Benchmark for Ca5Cu6O12 (P2/c)

Volume. Calculations give 12.19 Å³/atom with r²SCAN+U and 12.19 Å³/atom with r2SCAN. Experiment gives 12.23 Å³/atom (diffraction).